{"formula": "hexagonal LaFe2Ga", "sg": "P63/mmc, no. 194", "case": "spin-paired calculation", "xc": "GGA-PBEsol", "lattice parameter a [Å]": 4.153, "lattice parameter c [Å]": 9.720, "mass density [g/cc]": 7.327, "mean NN distance [Å]": 2.439}
{"formula": "orthorhombic Gd4PtHg2Ga", "sg": "Pmmm, no. 47", "case": "[010] axis strained uniaxially by -2.25%", "xc": "GGA-PBEsol", "lattice parameter a [Å]": 3.626, "unit-cell edge length b [Å]": 6.915, "lattice parameter c [Å]": 7.429, "mass density [g/cc]": 11.54, "mean NN distance [Å]": 3.069, "shortest Gd nearest-neighbour distance [Å]": 3.018}
{"formula": "tetragonal Fe4IrPdGe2", "sg": "P-4m2, no. 115", "xc": "GGA-PBEsol", "lattice parameter a [Å]": 3.892, "lattice parameter c [Å]": 6.647, "mass density [g/cc]": 11.01, "mean NN distance [Å]": 2.545}
{"formula": "monoclinic In4Ga2AlAs7", "sg": "C2, no. 5", "case": "(001) biaxial strain, ε = -0.8%", "xc": "HSE", "lattice parameter a [Å]": 13.15, "unit-cell edge length b [Å]": 5.869, "lattice parameter c [Å]": 9.400, "mass density [g/cc]": 5.320, "mean NN distance [Å]": 2.506, "shortest In nearest-neighbour distance [Å]": 2.618}
{"formula": "monoclinic CsTaAs2O8", "sg": "C2/m, no. 12", "xc": "r²SCAN", "lattice parameter a [Å]": 8.802, "unit-cell edge length b [Å]": 5.481, "lattice parameter c [Å]": 8.955, "mass density [g/cc]": 4.563, "mean NN distance [Å]": 1.826, "conventional-cell β [deg]": 94.65}
{"formula": "monoclinic BaSrLaTaO6", "sg": "Cm, no. 8", "case": "[001] axis strained uniaxially by +3%", "xc": "HSE", "lattice parameter a [Å]": 10.40, "unit-cell edge length b [Å]": 5.960, "lattice parameter c [Å]": 6.259, "mass density [g/cc]": 6.745, "mean NN distance [Å]": 2.163, "shortest La nearest-neighbour distance [Å]": 2.371}
{"formula": "stannite-type Cu2HgSnTe4", "case": "[001] axis strained uniaxially by -1.2%", "xc": "r²SCAN", "lattice parameter a [Å]": 6.289, "lattice parameter c [Å]": 12.22, "mass density [g/cc]": 6.575, "mean NN distance [Å]": 2.642, "shortest Sn nearest-neighbour distance [Å]": 2.807, "longest Sn bond length in the first coordination shell [Å]": 2.807, "measured": "unstrained Cu2HgSnTe4 (stannite, I-42m): a = 6.191, c = 12.263 Å (300 K), density = 6.76 g/cm³ (300 K, X-ray)"}
{"formula": "tetragonal ZrVSb", "sg": "I4/mmm, no. 139", "xc": "r²SCAN", "lattice parameter a [Å]": 4.027, "lattice parameter c [Å]": 14.43, "mass density [g/cc]": 7.489, "mean NN distance [Å]": 2.800}
{"formula": "monoclinic GeCu2O4", "sg": "C2/c, no. 15", "case": "(110) biaxial strain, ε = -1.5%", "xc": "HSE", "lattice parameter a [Å]": 5.557, "lattice parameter c [Å]": 9.738, "mass density [g/cc]": 5.828, "mean NN distance [Å]": 1.809, "shortest Cu nearest-neighbour distance [Å]": 1.926, "longest Cu bond length in the first coordination shell [Å]": 1.954}
{"formula": "hcp iron", "sg": "P63/mmc, no. 194", "case": "parallel spins", "xc": "GGA-PBEsol", "lattice parameter a [Å]": 2.428, "lattice parameter c [Å]": 3.836, "mass density [g/cc]": 9.470, "mean NN distance [Å]": 2.376, "measured": "Fe (bcc, Im-3m): density = 7.9 g/cm³ (298 K)"}
{"formula": "rhombohedral NiGaSi2O6", "sg": "R3, no. 146", "case": "ordering with R3 symmetry, 46% of pairs unlike", "xc": "r²SCAN", "lattice parameter a [Å]": 4.723, "lattice parameter c [Å]": 14.45, "mass density [g/cc]": 5.010, "mean NN distance [Å]": 1.810}
{"formula": "In5BN5P", "sg": "Cm", "xc": "r²SCAN", "lattice parameter a [Å]": 18.41, "unit-cell edge length b [Å]": 3.631, "lattice parameter c [Å]": 5.543, "mass density [g/cc]": 6.158, "mean NN distance [Å]": 2.003, "conventional-cell β [deg]": 93.03}
{"formula": "trigonal TiAgAl3", "sg": "P3m1, no. 156", "case": "pressure: 5 GPa", "xc": "r²SCAN", "lattice parameter a [Å]": 4.264, "lattice parameter c [Å]": 5.457, "mass density [g/cc]": 4.575, "mean NN distance [Å]": 2.588, "shortest Al nearest-neighbour distance [Å]": 2.534, "longest Al bond length in the first coordination shell [Å]": 3.054}
{"formula": "monoclinic Sc4ZrS", "sg": "C2/c, no. 15", "xc": "r²SCAN", "lattice parameter a [Å]": 15.23, "unit-cell edge length b [Å]": 5.927, "lattice parameter c [Å]": 6.370, "mass density [g/cc]": 3.633, "mean NN distance [Å]": 2.622, "conventional-cell β [deg]": 105.5}
{"formula": "monoclinic MnBSi", "sg": "P21/m, no. 11", "xc": "r²SCAN", "lattice parameter a [Å]": 4.022, "unit-cell edge length b [Å]": 2.873, "lattice parameter c [Å]": 5.172, "mass density [g/cc]": 5.309, "mean NN distance [Å]": 1.991, "conventional-cell β [deg]": 100.8}
{"formula": "triclinic PdS6Br2", "sg": "P-1, no. 2", "xc": "rev-vdW-DF2", "remark": "doubtful", "lattice parameter a [Å]": 4.265}
{"formula": "monoclinic V2Mo5", "sg": "C2/m, no. 12", "xc": "r²SCAN", "lattice parameter a [Å]": 9.797, "unit-cell edge length b [Å]": 3.105, "lattice parameter c [Å]": 6.928, "mass density [g/cc]": 9.257, "mean NN distance [Å]": 2.676, "conventional-cell β [deg]": 98.01}
{"formula": "orthorhombic CClN", "sg": "Pmmn, no. 59", "case": "pressure: 4.5 GPa", "xc": "HSE06+D3", "lattice parameter a [Å]": 3.445, "unit-cell edge length b [Å]": 5.105, "lattice parameter c [Å]": 5.454, "mass density [g/cc]": 2.129, "mean NN distance [Å]": 1.302, "shortest N nearest-neighbour distance [Å]": 1.155, "measured": "CClN (Pmmn): a = 3.977, b = 5.684, c = 5.74 Å (diffraction, on the paper's own axes)"}
{"formula": "tetragonal SrMg2Ir4Si4", "sg": "I-42m, no. 121", "case": "pressure: 5 GPa", "xc": "r²SCAN", "lattice parameter a [Å]": 6.905, "lattice parameter c [Å]": 8.009, "mass density [g/cc]": 8.850, "mean NN distance [Å]": 2.434, "shortest Mg nearest-neighbour distance [Å]": 2.792, "longest Mg bond length in the first coordination shell [Å]": 2.903}
{"formula": "orthorhombic MgLaScO4", "sg": "Aem2, no. 39", "xc": "r²SCAN", "lattice parameter a [Å]": 5.494, "unit-cell edge length b [Å]": 5.448, "lattice parameter c [Å]": 11.79, "mass density [g/cc]": 5.120, "mean NN distance [Å]": 2.023}
{"formula": "cubic Sr2RuAlO6", "sg": "Fm-3m, no. 225", "xc": "HSE", "remark": "not the ground state", "lattice parameter a [Å]": 7.686, "mass density [g/cc]": 5.840, "mean NN distance [Å]": 2.073, "shortest Al nearest-neighbour distance [Å]": 1.908, "longest Al bond length in the first coordination shell [Å]": 1.908}
{"formula": "rhombohedral ScHI2", "sg": "R3m, no. 160", "xc": "HSE06+D3", "lattice parameter a [Å]": 3.789, "lattice parameter c [Å]": 23.20, "mass density [g/cc]": 5.176, "mean NN distance [Å]": 2.577, "shortest I nearest-neighbour distance [Å]": 2.966, "longest I bond length in the first coordination shell [Å]": 2.967}
{"formula": "Kr", "sg": "Fm-3m", "xc": "HSE06+D3", "lattice parameter a [Å]": 6.020, "mass density [g/cc]": 2.551, "mean NN distance [Å]": 4.257, "shortest Kr nearest-neighbour distance [Å]": 4.257, "longest Kr bond length in the first coordination shell [Å]": 4.257, "measured": "a = 5.721 Å (fcc, 58 K); Kr (solid, Fm-3m): density = 2823 kg/m³ (solid at the melting point)"}
{"formula": "monoclinic In8Ge3", "sg": "C2/m, no. 12", "case": "(001) biaxial strain, ε = +2.4%", "xc": "GGA-PBEsol", "lattice parameter a [Å]": 10.14, "unit-cell edge length b [Å]": 4.821, "lattice parameter c [Å]": 10.85, "mass density [g/cc]": 7.242, "mean NN distance [Å]": 3.028, "shortest In nearest-neighbour distance [Å]": 3.035}